* GaN: DFT-LDA energy of formation -1.0 eV/atom; vs measured: formation enthalpy = -130 kJ/mol, or -0.67 eV per atom (a quantity whose measured values have been debated)
* MnP-type FeAs in Pnma, -2.4% biaxial strain in the (010) plane: GGA-PBE volume 13 Å³/atom; vs measured: unstrained FeAs (Pnma): volume = 13.82 Å³/atom (diffraction)
* hexagonal GaN5Sr6 in P6_3/mcm, No. 193, +3% biaxial strain parallel to (0001), zero out-of-plane strain: GGA-PBEsol mean distance to the nearest neighbour 2.378 Å, shortest distance from Sr to its first shell of neighbours 2.608 Å, longest distance from Sr to its first shell of neighbours 2.659 Å
* hexagonal Ag2CeCo3 in P6/mmm, No. 191: PET-OMat-S (machine-learned potential) elastic constant C44 37.62 GPa
* tetragonal O4Sn3Zn in P4mm, No. 99, at p = 6 GPa: HSE06@PBE theoretical smallest direct gap 2.240 eV
* orthorhombic Al4Co2IrNi in Pmm2, No. 25: WC net moment 0.1 μB/atom
* tetragonal Cd2F6Pb in I4/mmm, No. 139: GGA-PBEsol theoretical smallest direct gap 3.241 eV
* yellow-phase CsI3Pb: GGA-PBEsol longest distance from I to its first shell of neighbours 3.338 Å
* monoclinic Ge5N8Si in Pm, No. 6, (001) biaxial strain, ε = +0.8%: r2SCAN meta-GGA energy relative to the unstrained cell 1.684 meV/atom, mean in-plane stress, positive in tension 2.983 GPa
* orthorhombic NbO6Pb2Sc in Pmm2, No. 25: DFT-LDA (remark: doubtful) hole mass (harmonic mean over directions) 0.507 m_e
* monoclinic MnO6Sr2Te in C2/m, No. 12: WC+U theoretical band gap 1.1 eV
* tetragonal BaO3Ti in P4mm, No. 99, (001) biaxial strain, ε = -0.75%: GGA-PBEsol mean electronic relative permittivity 6.185, long-wavelength refractive index (mean over directions) 2.487, birefringence (extraordinary less ordinary index) -0.160; vs measured: unstrained BaO3Ti (P4mm): electronic permittivity = 5.8 (from n squared), refractive index = 2.4 (average), size of the birefringence = 0.07 (single crystal)